| compound | symmetry | case | theory | calculated band gap E_g [eV] | experiment |
|---|---|---|---|---|---|
| NNiSiY | - | film, in (100) orientation,, about 7 Å thick (on the ordered crystal's own axes) | SG4 | 0.00 | - |
| (100) monoclinic Fe7Ni3 surface | C2/m | 6.3 Å film | PBEsol | 0.00 | - |
| cubic CoMoNb2 | Fm-3m | - | HSE06 | 0.00 | - |
| (10-10) trigonal IrLa2 surface | P-3m1 | 14.6 Å film | rev-vdW-DF2 | 0.00 | - |
| InGeTe | C2/m | - | vdW-DF3-opt1 | 0.00 | - |
| (101) tetragonal Co5GeSi4 surface | P4/m | 9.7 Å film | BEEF-vdW | 0.00 | - |
| (100) orthorhombic Cu2GeS3 surface | Imm2 | 3.7 Å film | HSE06 | 1.93 | bulk Cu2GeS3 (Cc): band gap 1.65 eV (powder, 295 K, quantum-efficiency edge) |
| monoclinic Nb3Ni5Sb5 | C2 | - | HISS+SOC | 0.72 | - |
| rhombohedral Al4Co3Pt | R3 | - | HSE06 | 0.00 | - |
| (110) tetragonal BaCaZn surface | P4/nmm | 8.1 Å film | PBEsol | 0.00 | - |
| (100) tetragonal Ag4Au4Pd surface | I4/mmm | 8.6 Å film | HSE06 | 0.00 | - |
| (100) tetragonal CaLaZn surface | I4mm | 3.6 Å film | HSE06 | 0.00 | - |
| orthorhombic HfPtZn | Cmcm | - | r2SCAN | 0.00 | - |
| cubic BiCsI6InRb | F-43m | - | LDA | 0.00 | - |
| Cl3In | - | ultrathin sheet | HSEsol | 5.47 | - |
| (010) orthorhombic AsNiSc2 surface | Amm2 | 3.7 Å film | HSE06 | 0.00 | - |
| LiB6C | Amm2 | - | GW (G0W0@r2SCAN) | 2.54 | - |
| monoclinic AlCo3Fe2 | P2/m | - | r2SCAN | 0.00 | - |
| orthorhombic Pd2Se3 | Cmcm | ultrathin sheet, 3 layers | LDA (VWN) | 0.17 | - |
| monoclinic Hf2SSe5Ta | Cm | - | HSE12s | 0.00 | - |
| monoclinic AgGaHg2S2Se2 | Cm | - | BEEF-vdW | 0.00 | - |
| BaRhPd2Ga4 | R-3m | (11-20) surface, 6.4 Å film | HSE06 | 0.00 | - |
| orthorhombic Pd6SSe | Amm2 | - | HSE06 | 0.00 | - |
| monoclinic Ag2BrCl3 | Pm | ultrathin sheet, 2 layers | HSE06+D3(BJ) | 0.00 | - |